First-principles data

AlPO4 (space group P3121), at 15 GPa by GGA-PBE → volume per atom 10.4 Å³/atom; vs expt.: AlPO4 (P-43n) at ambient pressure: volume 20.62 Å³/atom (295 K, diffraction)